DFT results

Hf3CN2 (space group P-3m1), uniaxial strain ε = +2% along [0001] | optB88-vdW | average DOS within approximately ±0.2 eV of the Fermi level: 0.261 states/eV per atom
ordered PtS0.5Te0.5, atomically thin sheet | PBE (remark: without LO-TO splitting) | top zone-centre optical mode: 249 cm-1
1T-HfSe2, +1.2% shear deformation between [11-20] and [0001] | PBE0 | theoretical Eg: 1.61 eV; vs lab value: unstrained HfSe2 (CdI2-type layered hexagonal, P-3m1): band gap = 1.22 eV (single crystal, 300 K, optical absorption)
BaSrHfTiO6 (space group P4/nmm), -2.25% biaxial strain in the (001) plane | PBE | electron band mass: 0.66 mₑ
tetragonal perovskite PbTiO3 | PET-MAD-S 1.6 (machine-learned potential) (remark: doubtful: it relaxed to a cell whose proportions differ from the given one's by over 8%) | lowest optical-branch frequency at the BZ center (negative for an imaginary mode): 94.47 cm-1
ZrSiC2 (space group P3m1) | PBE | volume per atom: 13.5 Å3/atom
MnFe2Co4Ni5 (space group Pmmm), uniaxial strain ∥ [001]: +3.6%, transverse dimensions constant | MEAM (force field) | strain-induced change in total energy: 11.80 meV per atom | tension-positive uniaxial stress: 9.043 GPa
YIn2GaO6 (space group R3), cell parameters taken from BiIn2GaO6 | PET-MAD-S 1.6 (machine-learned potential) | modulus of rigidity (Hill average): 64.06 GPa | VRH Young's modulus: 167.9 GPa | second-order elastic constant C11: 271.0 GPa | second-order elastic constant C12: 132.6 GPa | second-order elastic constant C13: 87.63 GPa | second-order elastic constant C33: 201.4 GPa